Q: What does SevenNet-0 (machine-learned potential) give for tetragonal LaFe₂Si₂ (I4/mmm)?
A: The formation energy from the elements is -0.66 eV per atom.

Q: What does PBE+D3(BJ) give for orthorhombic HfZr₂TiS₈ (Amm2)?
A: The volume is 22.0 Å^3/atom.

Task: estimate the PBE result for the Mo_{Nb} defect in rhombohedral ordered Ta₀.₅Nb₀.₅C (R-3m) (on 1 of 7 sublattice sites).
Answer: electronic density of states near the Fermi level (within about 0.4 eV) 0.339 states/eV per atom

Q: What does PBE give for orthorhombic K₂SnTe₃(001) (Cmce) (4.4-Å-thick slab)?
A: The mean NN distance is 2.998 Å, the height difference between the highest and lowest nuclei in the film is 3.143 Å and the min. internuclear distance is 2.751 Å.

Task: estimate the r²SCAN result for orthorhombic ordered CdS₀.₂Se₀.₈ (Imm2).
Answer: average electron effective mass 0.10 m_0

Task: estimate the PBE result for monoclinic CoPtGeSi (P2₁).
Answer: electronic density of states near the Fermi level (within about 0.2 eV) 0.395 states/eV per atom

When WS2 (P63/mmc) is measured, the band gap is 2.73 eV (monolayer, two-photon absorption).
Q: What does PBEsol give for an isolated sheet of tungstenite (WS₂) (P6₃/mmc) (3-layer)?
A: The calculated E_gap is 1.20 eV.

Task: estimate the vdW-DF result for the (100) surface of TiPdSi2 (Pmn21) (3.9 Å film).
Answer: vacuum work function 4.35 eV

Task: estimate the PBEsol+D3(BJ) result for the (11-20) surface of MgSiO3 (R3c) (9.7 Å film).
Answer: ionization potential 6.41 eV

Q: What does AM05 give for the neutral As_{Si} defect in cubic FeSiAs (F-43m) (24-atom simulation cell, with respect to the elemental phases)?
A: The energy of formation is 0.37 eV.

Q: What does LDA give for the (111) surface of fluorite-type CoSi2 (Fm-3m) (6.1 Å film)?
A: The electronic density of states near the Fermi level (within about 0.2 eV) is 0.556 states/eV per atom.

Task: estimate the PBE result for Ba3HfPb2O9 (P4/mmm).
Answer: electronic density of states near the Fermi level (within about 0.4 eV) 0.071 states/eV per atom

Task: estimate the PBE result for SnGeSc4Te8 (C222).
Answer: volume 30.2 Å^3/atom

Q: What does PBEsol give for trigonal CaAl₂Si₂(11-20) (P-3m1) (6.2-Å-thick slab)?
A: The surface energy is 1.06 J/m2.

Q: What does PBE give for rhombohedral ordered InP₀.₅Sb₀.₅(11-20) (R-3m) (6.0-Å-thick slab)?
A: The surface energy is 0.48 J/m2.

Q: What does r²SCAN give for an isolated sheet of Ga₈TeSe₃S₄?
A: The mean NN distance is 2.414 Å, the thickness between the outermost atoms is 4.916 Å, the lattice parameter along the a axis is 7.438 Å, the average nearest-neighbor distance around Se (CN = 3) is 2.439 Å and the average nearest-neighbor distance around Te (CN = 3) is 2.608 Å.